First-principles data

AlB6N4P3 [R3m]; r2SCAN; lowest optical phonon frequency at Γ (imaginary shown as negative): 109.2 cm^-1
InGa5P6 [P-4m2]; GFN1-xTB (tight binding); mean atomic volume: 23 Å³/atom
chalcopyrite copper aluminum disulfide [I4̄2d], ε_[001] = +1%, uniaxial; HSE06; calculated minimum vertical band gap: 3.166 eV [experiment: unstrained CuAlS2 (chalcopyrite, I-42d): band gap = 3.49 eV]
CuGa3Sb2Se2 [P-4m2], on the lattice of CuGa3As2Se2; PBEsol (remark: without LO-TO splitting); highest-frequency Γ mode without LO–TO splitting: 276 cm^-1
tetragonal K₂PBr₅ [I4mm]; SevenNet-l3i5 (machine-learned potential) (remark: without LO-TO splitting); highest-frequency Γ mode without LO–TO splitting: 360 cm^-1
cubic lutetium pyrosilicate [Fd3̄m]; OFR2; formation energy: -3.2 eV atom⁻¹
tetragonal Ga₄BSb₅ [I4̄]; PBEsol; lowest optical phonon frequency at Γ (imaginary shown as negative): 68.77 cm^-1; isotropic average of the lattice thermal conductivity tensor at 300 K: 18.95 W m⁻¹ K⁻¹; lattice thermal conductivity κ_⊥ (normal to c) at 300 K: 18.65 W m⁻¹ K⁻¹; lattice thermal conductivity κ_L along c at 300 K: 19.55 W m⁻¹ K⁻¹; isotopically pure lattice thermal conductivity κ_pure at 300 K, averaged over x, y and z: 19.21 W m⁻¹ K⁻¹
RbPSSe2 [Immm]; PBEsol (remark: without LO-TO splitting); highest-frequency Γ mode without LO–TO splitting: 508 cm^-1
cubic aluminum nitride [F4̄3m]; PBEsol; ε(0): 9 [experiment: AlN (F-43m): static permittivity = 8.07 (film, from the ellipsometric dielectric function)]
tetragonal MnFe₂Co₃ [P4/mmm], (110)-plane biaxial strain: -1.2%; HISS; mean atomic volume: 12 Å³/atom
AlHf4N4 [I4/m], at 16 GPa; LDA; DOS within ~0.2 eV of E_F: 0.391 states/eV per atom
CdIn2SiO6 [R3], +1.5% biaxial strain in the (0001) plane; PET-OMAD-S (machine-learned potential); mean atomic volume: 12 Å³/atom
tetragonal RbMg₄Bi₃ [P4/mmm]; r2SCAN; formation energy: -0.5 eV atom⁻¹
rhombohedral In₄Al₃As₂Sb₅ [R3m], ε = +3% along [0001], all other strain components zero; HISS; calculated minimum vertical band gap: 0.311 eV; energy relative to the unstrained structure: 9.437 meV atom⁻¹; stress along the uniaxial loading direction (positive for tension): 3.274 GPa
cubic Ag₃SO₄F [P4̄3m], at the lattice parameters of Ag₃SeO₄F; HISS; calculated band gap E_g: 3.6 eV
tetragonal AuSiP₂ [P4̄m2]; HSE06; calculated band gap E_g: 0.0 eV